C6H12CoN8O8 (P-1): calculated and measured properties

Volume: calculated: r2SCAN+rVV10 9.89 Å³/atom | experiment: 10.49 Å³/atom (123 K, diffraction)